According to r2SCAN, LaYAl<sub>2</sub>O<sub>6</sub> (P-3m1, No. 164) has a volume of 12.6 Å³ per atom.

At the MACE-MPA-0 (machine-learned potential) level, MgCu<sub>2</sub>SiO<sub>4</sub> (P-3m1, No. 164) (at 2 GPa) shows a volume of 10.7 Å³ per atom.

According to PBE, KO3 (I4/mcm) (remark: doubtful: the average over energy may be far from the value at the Fermi level itself, and can even change the other way) has a density of states within about 0.4 eV of the Fermi level of 0.662 states/eV per atom.

According to PBE, PdAu<sub>6</sub>AgIn<sub>2</sub> (P3m1, No. 156) (at 4 GPa) has a change in volume of -3.686 %.

At the r2SCAN level, Cs<sub>2</sub>BiAsO<sub>4</sub> (C2, No. 5) (on the lattice of Cs2BiSbO4) shows a hole mass (harmonic mean over directions) of 3.295 m_e.

At the revPBE level, AgSn2 (Fm-3m) (on the lattice of IrSn2) (remark: doubtful) shows a density of states within about 0.2 eV of the Fermi level of 0.454 states/eV per atom and a mean Fermi velocity of 11.31 10⁵ m/s.

According to r2SCAN, antiperovskite La<sub>3</sub>AlN (Pm-3m, No. 221) has a density of states within about 0.2 eV of the Fermi level of 0.458 states/eV per atom.

At the LDA level, ordered InP<sub>0.5</sub>Sb<sub>0.5</sub> (P-4m2, No. 115) shows a bulk modulus of 56 GPa.

At the TASK level, PbSi<sub>7</sub>C<sub>8</sub> (P3m1, No. 156) (at 8 GPa) shows a theoretical smallest direct gap of 1.318 eV.

According to PBE, a two-dimensional structure of BiSbS<sub>3</sub> (+0.8% biaxial strain in its plane) has an ionization potential of 6.26 eV.

According to r2SCAN, Ba<sub>3</sub>HfPb<sub>2</sub>O<sub>9</sub> (P4/mmm, No. 123) has a density of 8.295 g/cm³, a mean distance to the nearest neighbour of 2.282 Å, a lattice constant a of 4.248 Å, a lattice constant c of 12.74 Å and a mean distance from the Pb site to its 6 nearest neighbours of 2.138 Å.

According to PBEsol, TiTaC (Imma) has a longest distance from Ti to its first shell of neighbours of 2.130 Å.

At the PBE level, RuCo<sub>3</sub> (R-3m, No. 166) shows a net moment of 1.06 μB per atom.

According to optB88-vdW, ordered In<sub>0.4</sub>Ga<sub>0.2</sub>Al<sub>0.4</sub>P (Cm, No. 8) (+2.25% biaxial strain in the (100) plane, other dimensions held) (remark: doubtful) has a mean electron mass of 0.12 electron masses.

At the GLLB-SC level, LiBiSeTe (Pmn21) (+1% uniaxial strain along [001]) shows a mean electron mass of 0.31 electron masses.

At the LAK level, Ru2HgSi (P4/mmm) (+2.4% uniaxial strain along [110], other dimensions held) shows a density of states within about 0.2 eV of the Fermi level of 0.977 states/eV per atom and a mean Fermi velocity of 3.319 10⁵ m/s.

According to MACE-MPA-0 (machine-learned potential), LuBi<sub>2</sub> (Cmce, No. 64) has a bulk modulus of 53 GPa.

At the PBE+D3(BJ) level, InSb3Se3Te3 (Cm) shows an energy of formation of -0.22 eV per atom.

According to PBE+D3(BJ), MoVS<sub>2</sub>Se<sub>2</sub> (P-6m2, No. 187) (+1.2% biaxial strain in the (0001) plane) has a strain normal to the (0001) plane of -0.458 %.

At the PBE level, NaFeF<sub>3</sub> (Cmcm, No. 63) shows a longest distance from Na to its first shell of neighbours of 2.616 Å.

According to PBE, ordered Hf<sub>0.75</sub>Zr<sub>0.25</sub>Se<sub>2</sub> (I-42m, No. 121) has a mean electron mass of 0.18 electron masses.

At the PET-OMat-S (machine-learned potential) level, Pt3Zn3Ga2 (Pm) shows a bulk modulus of 122 GPa.

When AuSn2 (Pbca) is measured, the formation enthalpy is -42.5 kJ/mol (by solution calorimetry). According to PBEsol, AuSn<sub>2</sub> (I4/mmm, No. 139) has an energy of formation of -0.09 eV per atom.

At the PBE level, VTaCSi (R3m) (-1% uniaxial strain along [0001]) shows a density of states within about 0.2 eV of the Fermi level of 0.882 states/eV per atom, a mean Fermi velocity of 3.548 10⁵ m/s, an energy relative to the unstrained cell of 0.576 meV/atom and a uniaxial stress, positive in tension of -1.546 GPa.